First-principles data

alpha-CuInSe<sub>2</sub>; r2SCAN meta-GGA; average volume per atom: 25 Å³/atom [observed: volume = 24.30 Å³/atom (293 K, diffraction)]
tetragonal Ti<sub>4</sub>MnRu<sub>3</sub> in P4/mmm, No. 123, neutral v<sub>Mn</sub> defect; r2SCAN meta-GGA; vacancy-induced change in total magnetic moment: -2.6 Bohr magnetons
orthorhombic TaOsB in Pmma, No. 51; r2SCAN+rVV10; formation enthalpy: -0.6 eV per atom
PrRh2Zn4 in No. 136; r2SCAN meta-GGA; formation enthalpy: -0.5 eV per atom
monoclinic SrMg<sub>6</sub>Si<sub>2</sub> in C2/m, No. 12, H<sub>i</sub> defect; r2SCAN meta-GGA; H–host binding energy for a single guest atom: 0.24 eV; V(host + one H atom) − V(host): 2.9 Å3; change in total magnetization of the cell upon insertion of one H atom: 0.00 Bohr magnetons
PtSi15C16 in Cm; r2SCAN meta-GGA; density ρ: 3.97 g/cc; energy relative to competing phases: 180 meV/atom; E<sub>coh</sub>: 6.30 eV per atom
rhombohedral CrSi<sub>15</sub>N<sub>32</sub> in R-3, No. 148; r2SCAN meta-GGA; density ρ: 4.32 g/cc; energy relative to competing phases: 400 meV/atom; E<sub>coh</sub>: 5.30 eV per atom
monoclinic AgSi<sub>31</sub>B<sub>16</sub>P<sub>16</sub> in C2, No. 5; r2SCAN meta-GGA; formation enthalpy: -0.2 eV per atom
Mn5V4O12 in C2/c; r2SCAN+U; shear modulus of elasticity: 52 GPa; Young's modulus of elasticity: 141 GPa
tetragonal ZrTi<sub>2</sub>Ge in P4<sub>2</sub>/n, No. 86; r2SCAN meta-GGA; shear modulus of elasticity: 61 GPa; Young's modulus of elasticity: 157 GPa
fluorite-type PtGa<sub>2</sub> in Fm-3m, No. 225; r2SCAN+rVV10; elongation of the Wulff shape: 1; flatness of the equilibrium crystal shape: 1; percentage of total facet area from the dominant form in the equilibrium morphology: 52 %; average surface energy of the equilibrium crystal shape: 1.291 J m⁻²; formation energy at a particle size of 5 nm: -0.434 eV per atom; particle sphericity from the Wulff construction: 0.93
TaMnSi in Ima2, no spin; r2SCAN meta-GGA; formation enthalpy: -0.4 eV per atom